How well do first-principles methods describe zinc-blende InAs?

Highest zone-center phonon (calculated without LO-TO splitting): calculated: DFT (PBEsol) 208.7 cm⁻¹; r²SCAN+rVV10, harmonic 213 cm⁻¹; PBEsol+D3(BJ)-ATM 216 cm⁻¹; HSE06+D3 225 cm⁻¹; rVV10 198 cm⁻¹; MACE-MPA-0 (machine-learned potential) 205.7 cm⁻¹; DFT-LDA 214.6 cm⁻¹; AM05 207 cm⁻¹; r2SCAN meta-GGA 210.2 cm⁻¹; PBEsol+D3(BJ) 222 cm⁻¹; BLYP 186 cm⁻¹; optB88-vdW 201 cm⁻¹; DFT (PBE) 200.4 cm⁻¹; PBE0 215 cm⁻¹ | measured: 221.8 cm⁻¹ (polycrystal, 295 K, micro-Raman); 218.7 cm⁻¹ (zinc blende, 300 K, micro-Raman backscattering)
Transverse speed of sound: calculated: LAK 2.35 km/s; DFT-LDA 2.21 km/s; DFT (PBE) 2.179 km/s; rev-vdW-DF2 2.14 km/s; optB86b-vdW 2.14 km/s; revPBE+D3 2.12 km/s; RPBE 2.18 km/s; MACE-MPA-0 (machine-learned potential) 1.966 km/s; PET-MAD-S 1.6 (machine-learned potential) 2.057 km/s; rVV10 2.11 km/s; DFT (PBEsol) 2.173 km/s; r2SCAN meta-GGA 2.27 km/s; MS2 2.22 km/s; optB88-vdW 2.14 km/s | measured: 2.35 km/s
C11: calculated: PBE0 87.1 GPa; SCAN 79.77 GPa; optB88-vdW 70.9 GPa; r²SCAN+D3 84.7 GPa; LAK 78.6 GPa; B3LYP 74.9 GPa; DFT-LDA 84.3 GPa; DFT (PBEsol) 78.52 GPa; HSE06 hybrid DFT 83.9 GPa; DFT (PBE) 70.6 GPa; vdW-DF2 55.3 GPa; vdW-DF-cx 76.1 GPa; r²SCAN+D4 84.2 GPa; BEEF-vdW 66.4 GPa | measured: 83.3 GPa; 84.4 GPa (cubic); 83.29 GPa (zinc blende, 300 K)